Calculated properties

compound & symmetry & system & experimental value & method & remark & result \\
\hline
YScGe & I4/mmm, #139 & - & - & PET-OMat-S (machine-learned potential) & - & GH 43.91 GPa; E_VRH 108.0 GPa; C11 108.5 GPa; C12 41.13 GPa; C13 39.29 GPa; C33 148.7 GPa \\
Mg2PbSnSe4 & Pmm2 & - & - & DFT-PBEsol & - & GH 30.10 GPa; E_VRH 77.03 GPa; polycrystalline Poisson's ratio ν (Hill average) 0.280; polycrystalline P-wave velocity 4.072 km s⁻¹; transverse acoustic velocity vT in polycrystalline form 2.252 km s⁻¹ \\
Sc5Co4Pb & P4/mmm, #123 & - & - & DFT-r2SCAN & doubtful & GH 41.94 GPa; E_VRH 107.5 GPa; C11 172.5 GPa; C12 43.93 GPa; C13 53.94 GPa; C33 105.0 GPa \\
AgMnSe2 & R3m, #160 & - & - & SevenNet-l3i5 (machine-learned potential) & - & GH 11.57 GPa; E_VRH 32.65 GPa; C11 74.04 GPa; C12 45.38 GPa; C13 52.97 GPa; C33 119.6 GPa \\
AgCu2PTe4 & P1, #1 & - & - & PET-OMat-S (machine-learned potential) & - & GH 11.11 GPa; E_VRH 30.59 GPa; highest Γ-point phonon frequency of the simulation cell 271.7 1/cm; energy relative to the I-42m ordering 49.27 meV atom⁻¹; polycrystalline Poisson's ratio ν (Hill average) 0.377; polycrystalline P-wave velocity 3.097 km s⁻¹ \\
YbSb2O4I & P4/mmm, #123 & - & - & DFT-PBEsol & - & GH 45.21 GPa; E_VRH 113.5 GPa; C11 185.8 GPa; C12 89.03 GPa; C13 27.30 GPa; C33 97.93 GPa \\
CSi5 & R32, #155 & - & - & DFT-r2SCAN & - & GH 83.87 GPa; E_VRH 199.8 GPa; C11 250.1 GPa; C12 68.62 GPa; C13 20.90 GPa \\
Y3PBi2 & P-3m1, #164 & - & - & SevenNet-0 (machine-learned potential) & - & GH 23.97 GPa; E_VRH 63.96 GPa; C11 86.21 GPa; C12 39.34 GPa; C13 59.40 GPa; C33 105.7 GPa \\
Cu5Pb & C2/m, #12 & - & - & PET-MAD-S 1.6 (machine-learned potential) & - & GH 22.74 GPa; E_VRH 62.85 GPa; polycrystalline Poisson's ratio ν (Hill average) 0.382; polycrystalline P-wave velocity 3.413 km s⁻¹; transverse acoustic velocity vT in polycrystalline form 1.493 km s⁻¹; Debye characteristic temperature from elastic data 207.1 K \\
CaRuCuSi2 & I-4m2 & - & - & PET-OMat-S (machine-learned potential) & - & GH 54.71 GPa; E_VRH 139.7 GPa; C11 162.2 GPa; C12 69.40 GPa; C13 79.01 GPa; C33 161.5 GPa \\
Au2HgSiSe3Te & Cm, #8 & - & - & PET-MAD-S 1.6 (machine-learned potential) & doubtful: it relaxed to a cell whose proportions differ from the given one's by over 8% & GH 11.00 GPa; E_VRH 28.86 GPa; polycrystalline Poisson's ratio ν (Hill average) 0.312; polycrystalline P-wave velocity 2.294 km s⁻¹; transverse acoustic velocity vT in polycrystalline form 1.199 km s⁻¹; Debye characteristic temperature from elastic data 133.5 K \\
SiF4 (tetrafluorosilane) & I-43m, #217 & - & - & vdW-DF2 & - & GH 5.29 GPa; E_VRH 13.94 GPa; C11 14.47 GPa; C12 11.84 GPa; C44 12.05 GPa \\
Tl2MnFCl3 & Immm, #71 & - & - & CHGNet 0.3.0 (machine-learned potential) & not the ground state & GH 4.70 GPa; E_VRH 13.05 GPa; polycrystalline Poisson's ratio ν (Hill average) 0.387; polycrystalline P-wave velocity 2.200 km s⁻¹; transverse acoustic velocity vT in polycrystalline form 0.944 km s⁻¹; Debye characteristic temperature from elastic data 106.6 K \\
Zr2Ta5 & I4/mmm, #139 & - & - & EAM (force field) & - & GH 55.84 GPa; E_VRH 150.4 GPa; C11 232.2 GPa; C12 141.3 GPa; C13 140.0 GPa; C33 178.2 GPa \\
CuGa2PSe2 & I-4m2, #119 & - & - & PET-OMAD-S (machine-learned potential) & - & GH 33.39 GPa; E_VRH 86.74 GPa; C11 122.5 GPa; C12 35.32 GPa; C13 57.78 GPa; C33 99.95 GPa \\
Fe4IrNiGe2 & P-4m2, #115 & - & - & MACE-MPA-0 (machine-learned potential) & doubtful: it relaxed to a cell whose proportions differ from the given one's by over 8% & GH 52.91 GPa; E_VRH 145.0 GPa; C11 288.6 GPa; C12 97.36 GPa; C13 171.8 GPa; C33 219.4 GPa \\
Ag2CdGeTe3Se & Cm, #8 & - & - & DFT-PBEsol & - & GH 14.37 GPa; E_VRH 39.11 GPa; polycrystalline Poisson's ratio ν (Hill average) 0.361; polycrystalline P-wave velocity 3.311 km s⁻¹; transverse acoustic velocity vT in polycrystalline form 1.545 km s⁻¹; Debye characteristic temperature from elastic data 167.2 K \\
Fe2CoPt3Ni2 & R3m, #160 & - & - & EAM (force field) & - & GH 52.73 GPa; E_VRH 143.8 GPa; C11 271.7 GPa; C12 145.1 GPa; C13 117.7 GPa; C33 275.4 GPa \\
Li2Sn3SiTe6 & C2/m, #12 & - & - & PET-OMAD-S (machine-learned potential) & - & GH 19.07 GPa; E_VRH 49.45 GPa; polycrystalline Poisson's ratio ν (Hill average) 0.296; polycrystalline P-wave velocity 3.288 km s⁻¹; transverse acoustic velocity vT in polycrystalline form 1.769 km s⁻¹; Debye characteristic temperature from elastic data 197.4 K \\
Ti5CuAl4 & P4/mmm, #123 & - & - & SevenNet-l3i5 (machine-learned potential) & - & GH 38.45 GPa; E_VRH 103.1 GPa; C11 148.4 GPa; C12 83.26 GPa; C13 92.39 GPa; C33 136.7 GPa \\
MgGeTeO6 & P312, #149 & lattice parameters set to CdGeTeO6 values & - & DFT-PBEsol & - & GH 45.00 GPa; E_VRH 113.2 GPa; C11 235.0 GPa; C12 88.84 GPa; C13 13.58 GPa \\
NaLiNb2S4 & P-3m1, #164 & - & - & PET-OMat-S (machine-learned potential) & - & GH 47.93 GPa; E_VRH 118.8 GPa; C11 155.9 GPa; C12 54.21 GPa; C13 34.45 GPa; C33 132.3 GPa \\
TiVF6 & I4/mmm, #139 & - & - & PET-OMat-S (machine-learned potential) & - & GH 39.09 GPa; E_VRH 100.5 GPa; highest Γ-point phonon frequency of the simulation cell 585.9 1/cm; polycrystalline Poisson's ratio ν (Hill average) 0.285; polycrystalline P-wave velocity 6.815 km s⁻¹; transverse acoustic velocity vT in polycrystalline form 3.736 km s⁻¹ \\
Ca2SrUO6 & R-3, #148 & - & - & MACE-MPA-0 (machine-learned potential) & - & GH 43.27 GPa; E_VRH 111.9 GPa; C11 159.0 GPa; C12 71.81 GPa; C13 51.56 GPa; C33 145.3 GPa \\
Sr2SiO4 & I4/mmm & - & - & MACE-MPA-0+D3(BJ) (machine-learned potential) & - & GH 86.77 GPa; E_VRH 215.5 GPa; C11 227.2 GPa; C12 93.81 GPa; C13 91.72 GPa; C33 242.6 GPa \\
VMn & Imma, #74 & - & - & PET-OMat-S (machine-learned potential) & - & GH 99.56 GPa; E_VRH 257.3 GPa; polycrystalline Poisson's ratio ν (Hill average) 0.292; polycrystalline P-wave velocity 6.772 km s⁻¹; transverse acoustic velocity vT in polycrystalline form 3.670 km s⁻¹; Debye characteristic temperature from elastic data 534.1 K \\
TaRu2RhAl2 & P4mm, #99 & - & - & PET-OMat-S (machine-learned potential) & - & GH 95.38 GPa; E_VRH 247.3 GPa; C11 306.0 GPa; C12 153.6 GPa; C13 137.6 GPa; C33 353.0 GPa \\
Co (cobalt metal) & Fm-3m, #225 & - & Young's modulus = 199.7 GPa (β (fcc), 298 K), C11 = 225 GPa (298 K), C12 = 160 GPa (298 K), C44 = 92 GPa (298 K), Poisson's ratio = 0.337 (β (fcc), 298 K); Co (P63/mmc): shear modulus = 79.3 GPa & MEAM (force field) & - & GH 88.34 GPa; E_VRH 230.2 GPa; C11 279.3 GPa; C12 152.3 GPa; C44 110.2 GPa; polycrystalline Poisson's ratio ν (Hill average) 0.303 \\
LaLuSe3 & Pnma, #62 & - & - & MACE-MPA-0+D3(BJ) (machine-learned potential) & - & GH 27.92 GPa; E_VRH 72.72 GPa; polycrystalline Poisson's ratio ν (Hill average) 0.302; polycrystalline P-wave velocity 3.773 km s⁻¹; transverse acoustic velocity vT in polycrystalline form 2.008 km s⁻¹; Debye characteristic temperature from elastic data 224.3 K \\
Tb3ZrAs4 & Cmmm, #65 & - & - & PET-OMat-S (machine-learned potential) & - & GH 52.98 GPa; E_VRH 131.7 GPa; polycrystalline Poisson's ratio ν (Hill average) 0.243; polycrystalline P-wave velocity 4.526 km s⁻¹; transverse acoustic velocity vT in polycrystalline form 2.638 km s⁻¹; Debye characteristic temperature from elastic data 303.5 K \\
Rn & Fm-3m & started as fcc & - & DFT (LDA) & - & GH 3.28 GPa; E_VRH 8.45 GPa; C11 9.31 GPa; C12 5.37 GPa; C44 4.61 GPa \\
full-Heusler TiFe2Ge & - & - & - & DFT (LDA) & - & GH 142.7 GPa; E_VRH 360.8 GPa; C11 445.1 GPa; C12 160.3 GPa; C44 142.8 GPa; polycrystalline Poisson's ratio ν (Hill average) 0.264 \\